With OFR2, we obtain for SnGe2Si5 in Pmm2 a cell volume per atom of 22.1 Å³/atom.
Experiment gives unstrained Zr3GeO8 (I-42m) a volume of 10.91 Å³/atom (diffraction). With PET-MAD-S 1.6 (machine-learned potential), we obtain for Zr₃GeO₈ in I-42m, #121 ((110)-plane biaxial strain: -1%) a cell volume per atom of 10.9 Å³/atom.
Calculations on In₃AlP₃Bi in R3m, #160 with DFT (PBEsol) yield a cell volume per atom of 26.7 Å³/atom.
With rVV10, we obtain for HfPt₂Se₃Te₃ in P3m1, #156 a cell volume per atom of 25.6 Å³/atom.
With PET-OMAD-S (machine-learned potential), we obtain for In₂SnTe₃S₂ in P1, #1 a cell volume per atom of 35.8 Å³/atom.
Calculations on InAl₂N₃ in P3m1, #156 (under 1.5 GPa) with DFT (r2SCAN) yield a cell volume per atom of 12.0 Å³/atom.
With DFT (r2SCAN), we obtain for ordered MgS₀.₂Se₀.₂Te₀.₆ in R3m, #160 (-1.6% uniaxial strain parallel to [0001]) a cell volume per atom of 29.6 Å³/atom.
Calculations on CuZn5 in R32 with hybrid DFT (HSE06) yield a cell volume per atom of 14.1 Å³/atom.
With DFT (LDA), we obtain for ordered RbMgAs₀.₅Sb₀.₅ in P4mm, #99 a cell volume per atom of 29.3 Å³/atom.
With DFT (r2SCAN), we obtain for TiTaRuAl₅ in P4/mmm, #123 a cell volume per atom of 15.3 Å³/atom.
Calculations on ZrVAg in P4/nmm, #129 with r2SCAN-L yield a cell volume per atom of 18.0 Å³/atom.
With DFT (r2SCAN), we obtain for LaIrAs in I41md (+2% biaxial strain in the (100) plane) a cell volume per atom of 22.5 Å³/atom.
With DFT (PBEsol), we obtain for Nb₂TiAlC₂ in P6₃mc, #186 a cell volume per atom of 13.0 Å³/atom.
With DFT (r2SCAN), we obtain for Mg2Si2Bi3Sb in C2 a cell volume per atom of 32.3 Å³/atom.
Calculations on HgGa₄Sb₄Te in R3m, #160 with HISS yield a cell volume per atom of 29.4 Å³/atom.
With hybrid DFT (HSE06), we obtain for Ca3W2N6 in I4/mmm a cell volume per atom of 13.5 Å³/atom.
Calculations on TaRhNi₄ in F-43m, #216 ((001)-plane biaxial strain: -0.75%) with SevenNet-0 (machine-learned potential) yield a cell volume per atom of 12.2 Å³/atom.
Calculations on Mn₂CoGe in F-43m, #216 (+1.5% uniaxial strain parallel to [001]) with DFT (r2SCAN) yield a cell volume per atom of 13.2 Å³/atom.
Calculations on HgZn₂Se₃ in Imm2, #44 with DFT (r2SCAN) yield a cell volume per atom of 24.7 Å³/atom.
Calculations on Sc₄Pt₃ in R-3m, #166 with DFT (PBEsol) yield a cell volume per atom of 19.0 Å³/atom.
Calculations on ordered Al₀.₅Ga₀.₅N in P4/mmm, #123 with r2SCAN+D3(BJ) yield a cell volume per atom of 8.8 Å³/atom.
Calculations on HgSnF₆ in R-3, #148 with PET-MAD-S 1.6 (machine-learned potential) yield a cell volume per atom of 15.2 Å³/atom.
Calculations on La₄IrZn₃ in P4/mmm, #123 with DFT (PBEsol) yield a cell volume per atom of 24.3 Å³/atom.
With DFT (r2SCAN), we obtain for Ba₂CdB₂O₆ in C2/m, #12 a cell volume per atom of 13.6 Å³/atom.